rhombohedral Nb2CSi [R-3m, rhombohedral] was studied in PET-MAD-S 1.6 (machine-learned potential), where its elastic stiffness constant C44 equals 100.2 GPa, its polycrystalline Poisson's ratio ν (Hill average) equals 0.315, its speed of sound (longitudinal, polycrystalline) equals 6.791 km/s, its speed of sound (shear waves, polycrystal) equals 3.528 km/s and its Debye temperature ΘD from the average sound velocity equals 487.1 K.

tetragonal AuBiO2 [P4mm, tetragonal] was studied in DFT (PBE) (remark: doubtful), where its cell length c equals 3.977 Å.

cubic BaFeO3 [Pm-3m, cubic] was studied in DFT (PBE), where its volume equals 12.4 Å³ per atom. As measured, BaFeO3 (R3m) has a volume of 13.08 Å³/atom (293 K, diffraction).

CdZnTe2 [Pmm2] (+0.5% biaxial strain in the (001) plane) was studied in PBE0@PBE, where its calculated smallest direct gap equals 2.205 eV.

Within revPBE+D3(BJ), monoclinic Lu4O3S3 [Cm, monoclinic] is found to have a calculated smallest direct gap of 1.998 eV.

rhombohedral BaCdF4 [R-3m, rhombohedral] was studied in DFT (PBEsol) (remark: doubtful), where its cell length c equals 19.68 Å.

Within PBE+D3(BJ), tetragonal BiOCl [P4/nmm] (+4.5% uniaxial strain along [110], other dimensions held) is found to have a lowest zone-center optical phonon frequency (negative if imaginary) of 39.51 cm⁻¹.

CrB-type CaSi [Cmcm] (at 2 GPa) was studied in PET-OMat-S (machine-learned potential), where its lowest zone-center optical phonon frequency (negative if imaginary) equals 156.9 cm⁻¹.

CoNi2GeSi2 [Pm] (+3% biaxial strain in the (001) plane) was studied in DFT (PBEsol), where its electronic DOS in a window of about ±0.4 eV centered on the Fermi energy equals 0.300 states/eV per atom, its strain energy equals 13.34 meV atom⁻¹ and its mean in-plane stress σ∥ (positive = tensile) equals 6.210 GPa.

CoInSn2 [P-6m2] was studied in DFT (PBEsol), where its volume equals 21.7 Å³ per atom.

Within r2SCAN meta-GGA, C15 ZrMo2 [Fd-3m, cubic] (+1.6% (001) biaxial strain, out-of-plane dimension fixed) is found to have a mean nearest-neighbour distance of 2.856 Å, a shortest Mo–neighbor distance in the first coordination shell of 2.706 Å and a longest Mo bond length in the first coordination shell of 2.727 Å.

Within DFT (PBE), hexagonal BaCdMn2O6 [P-6m2, hexagonal] is found to have a formation energy of -1.71 eV atom⁻¹.

Within DFT (PBE), trigonal Cd2SeTe [P3m1, trigonal] is found to have a polycrystalline shear modulus in the Voigt-Reuss-Hill approximation of 13.28 GPa, a modulus of elasticity (Hill average) of 35.74 GPa, an elastic stiffness constant C11 of 57.09 GPa, an elastic stiffness constant C12 of 31.31 GPa, an elastic stiffness constant C13 of 25.76 GPa and an elastic stiffness constant C33 of 66.50 GPa.

monoclinic Sc4AlN5 [C2/m, monoclinic] (+3% (010) biaxial strain, out-of-plane dimension fixed) was studied in DFT-LDA, where its calculated smallest direct gap equals 1.074 eV.

Within GW (G₀W₀@LDA), trigonal InGaP2 [P3m1, trigonal] (+2.4% (0001) biaxial strain, out-of-plane dimension fixed) is found to have a calculated E_gap of 0.96 eV. As measured, unstrained Ga0.5In0.5P (alloy, F-43m) has a band gap of 1.9 eV (298 K, direct, random alloy (disordered Ga/In)).

Within DFT (PBE), tetragonal TiRhCoAl [P4mm, tetragonal] is found to have a ρλ along the c-axis of 36.89 10⁻¹⁶ Ω m².

monoclinic In2GeSiO7 [Cm, monoclinic] (under biaxial strain of +3.6% in the (001) plane) was studied in DFT (PBE), where its strain energy equals 16.13 meV atom⁻¹ and its mean in-plane stress σ∥ (positive = tensile) equals 5.692 GPa.

orthorhombic Cd2ZnS2Se [Imm2, orthorhombic] (under biaxial strain of -2.4% in the (010) plane) was studied in DFT (PBE), where its unit-cell parameter a equals 4.013 Å, its b equals 4.238 Å, its cell length c equals 17.30 Å, its crystal density equals 4.890 g/cm^3, its mean nearest-neighbour distance equals 2.474 Å and its shortest Se–neighbor distance in the first coordination shell equals 2.484 Å.

Within WC, cubic NiSc [Pm-3m, cubic] (under biaxial strain of +3% in the (001) plane) is found to have a mean magnitude of the group velocity on the Fermi surface of 5.686 10⁵ m/s.

OsBC [P-6m2] (on the lattice of MnBC) was studied in LAK, where its electronic DOS in a window of about ±0.2 eV centered on the Fermi energy equals 0.643 states/eV per atom and its mean magnitude of the group velocity on the Fermi surface equals 4.827 10⁵ m/s.

Within mBJ, rhombohedral ScAgSe2 [R3m, rhombohedral] is found to have a calculated smallest direct gap of 2.126 eV.

monoclinic Ge5SnN8 [Pm, monoclinic] was studied in DFT (PBE), where its volume equals 13.4 Å³ per atom.

Within r2SCAN meta-GGA, tetragonal CdHgS2 [P4/mmm, tetragonal] is found to have a calculated E_gap of 0.00 eV.

hexagonal tantalum monophosphide [P-6m2, hexagonal] (using the MoP cell parameters) was studied in optB88-vdW, where its electronic DOS in a window of about ±0.2 eV centered on the Fermi energy equals 0.156 states/eV per atom and its mean magnitude of the group velocity on the Fermi surface equals 4.433 10⁵ m/s.

Within DFT (PBE), monoclinic CoPt3Si4 [Pm, monoclinic] is found to have a formation energy of -0.62 eV atom⁻¹.

hexagonal InGaS2 [P63mc, hexagonal] was studied in PET-OMAD-S+D3(BJ) (machine-learned potential), where its volume equals 22.3 Å³ per atom.

MgZnO2 [Cm] (+2.4% uniaxial strain along [010]) was studied in r2SCAN meta-GGA, where its longest Zn bond length in the first coordination shell equals 1.995 Å and its average transverse strain equals -0.889 %.

A free-standing 2D crystal of gallium monoselenide (using the GaTe cell parameters) was studied in HSE06@PBE, where its calculated E_gap equals 1.89 eV.

Within DFT (PBE), tetragonal Sc2AlN3 [I4/mmm, tetragonal] (under biaxial strain of +1.2% in the (110) plane) (remark: without LO-TO splitting) is found to have a highest optical phonon frequency at Γ of 678 cm⁻¹.

Within SevenNet-0 (machine-learned potential), orthorhombic Pt10GaAlP2 [Pmmm, orthorhombic] (-1.5% uniaxial strain parallel to [100]) is found to have a strain energy of 0.760 meV atom⁻¹ and a uniaxial stress σ (positive in tension) of -1.067 GPa.

Within r2SCAN+rVV10, trigonal HfSnTe4 [P-3m1, trigonal] is found to have an electronic DOS in a window of about ±0.2 eV centered on the Fermi energy of 0.268 states/eV per atom.

Within PET-OMat-S (machine-learned potential), Ga4NPAs2 [Pmm2] (remark: doubtful: it includes the strain energy of another functional's geometry) is found to have a formation energy of 0.26 eV atom⁻¹.